Simulation summary

## tungsten sulfoselenide in No. 12, neutral missing tungsten atom (v_W) (site 1 of 2), 24-atom cell
PBE+D3(BJ) results
calculated energy gap between occupied and unoccupied states: 0.080 eV

## Zr2IrAuSn2 in R3m
r2SCAN+D3(BJ)-ATM results
hole effective mass m_h* harmonically averaged over directions: 0.467 m_0

## BiSbTe3, selenium dopant on a tellurium site (Se_Te) (next to 2 Bi and 1 Sb) in a sheet, 1 in 12
DFT-PBEsol results
remark: doubtful
valence band maximum below the vacuum level: 5.13 eV

## hafnium germanide Hf3Ge2 in No. 127, (100) facet, 10.7 Å film
DFT-PBEsol results
electronic density of states near the Fermi level (within about 0.2 eV): 0.868 states/eV per atom

## zinc mercury telluride Zn3HgTe4 in No. 215
DFT-PBEsol results
calculated bandgap energy: 0.64 eV

## Sc3Zn2InO8 in Cm, neutral Zn vacancy (site 1 of 2), 28-atom cell, from the pure elements
DFT-PBEsol results
defect formation enthalpy ΔH_f: 5.85 eV

## Ti2NbTaAl8 in Cm
DFT-PBE results
electronic density of states near the Fermi level (within about 0.4 eV): 0.435 states/eV per atom

## ilmenite NaSbO3 in R-3
DFT-PBE results
effective mass of electrons: 0.39 m_0

## reidite (ZrSiO4) in I41/a, neutral Si-on-Zr antisite, 24-atom cell
HSE06@PBE results
calculated largest energy gap near the Fermi level: 4.902 eV
calculated energy gap between occupied and unoccupied states: 4.902 eV
experiment: undoped ZrSiO4 (body-centred tetragonal, I41/amd): band gap 6.5 eV (approximate experimental value)

## ZnAl in R-3m, neutral Al-on-Zn antisite, 50-atom cell
optB86b-vdW results
remark: doubtful: the k-mesh, or the interpolation on it, may be too coarse
electronic density of states near the Fermi level (within about 0.4 eV): 0.316 states/eV per atom

## vanadium tungsten silicide VWSi4 in No. 12, (110) facet, 5.9 Å film
PET-OMAD-S (machine-learned potential) results
specific surface energy: 2.41 J/m²

## hafnium platinum silicide HfPtSi in No. 62, neutral platinum-on-silicon antisite (Pt_Si), 24-atom cell, from the pure elements
LAK results
remark: doubtful: it includes the strain energy of another functional's geometry
defect formation enthalpy ΔH_f: 1.09 eV

## Ti2PdNiSi4 in Pm
DFT-PBEsol results
unit cell dimension a: 5.115 Å
lattice parameter b: 3.693 Å
c-axis lattice parameter: 5.984 Å

## WMoSTe3 in P3m1, neutral S interstitial, 24-atom cell
rev-vdW-DF2 results
maximum atom-resolved spin moment: 0.022 μB

## bismuth oxytelluride(101) in No. 139, 3.8 Å film
DFT-PBE results
specific surface energy: 0.32 J/m²

## iridium platinum silicide IrPtSi2 in No. 11, antimony dopant on a silicon site (Sb_Si) (6-fold site), 1 in 16
SevenNet-0 (machine-learned potential) results
ΔE_sub: 1.01 eV

## magnesium zinc telluride MgZnTe2 in No. 160, (11-20) facet, 8.8 Å film
DFT-r2SCAN results
valence band maximum below the vacuum level: 5.79 eV

## titanium niobium nitride Ti3NbN4 in No. 166, (11-20) facet, 4.5 Å film
DFT (LDA) results
electronic density of states near the Fermi level (within about 0.2 eV): 0.644 states/eV per atom

## ilmenite cadmium metastannate
DFT-PBEsol results
mass per unit volume: 7.097 g cm⁻³
nearest-neighbor distance averaged over all atoms: 2.095 Å
unit cell dimension a: 5.493 Å
c-axis lattice parameter: 14.99 Å
average bond length from Sn to its 6 closest atoms: 2.092 Å
experiment: a = 5.453, c = 14.96 Å; CdSnO3 (perovskite type, Pnma): density 7.615 g/cm³ (X-ray cell volume)

## GaN in Cmc21, Sn substituting for Ga, under -1.2% of biaxial strain in the (11-20) plane, 1 in 16
PET-OMat-S (machine-learned potential) results
ΔE_sub: 2.32 eV

## Ge5SiAsP5, neutral As-on-P antisite (site 3 of 5) in a sheet, 36-atom cell
PBE0@PBE results
remark: doubtful
valence band maximum below the vacuum level: 6.36 eV

## In2SbBi, tin dopant on a bismuth site (Sn_Bi) (site 2 of 3) in a sheet, 1 in 6
DFT-PBEsol results
remark: doubtful
work function: 4.69 eV

## Hf3Co3Ge2Si in P-6
MACE-MPA-0 (machine-learned potential) results
bulk modulus K: 174 GPa

## IrNi2Au in Pmmm, (110) surface, 6.5 Å film
DFT-PBE results
electronic density of states near the Fermi level (within about 0.2 eV): 1.535 states/eV per atom
spin polarization near the Fermi level: -22.61 %
maximum atom-resolved spin moment: 0.719 μB